DFT (r2SCAN) run on LaHfSb (I4/mmm) finished: average volume per atom = 27.9 Å³/atom
r2SCAN+U+rVV10 run on Cu2B2O5 (P-1) finished: average volume per atom = 9.8 Å³/atom
DFT (PBEsol) run on LuYSeS (R3m) finished: average volume per atom = 21.0 Å³/atom
DFT (r2SCAN) run on Ta5W17GeSb (P4mm) finished: average volume per atom = 16.4 Å³/atom
r2SCAN+rVV10 run on melilite-type Sr2MgSi2O7 finished: average volume per atom = 13.7 Å³/atom; vs observed: volume = 13.81 Å³/atom (293 K, diffraction)
DFT (r2SCAN) run on BaLaMgSbO6 (Pc) finished: average volume per atom = 13.2 Å³/atom
DFT (r2SCAN) run on Ca11ZrC24 (P-1) finished: average volume per atom = 15.5 Å³/atom
r2SCAN+rVV10 run on Bi3SbS6 (P21/m) finished: average volume per atom = 26.0 Å³/atom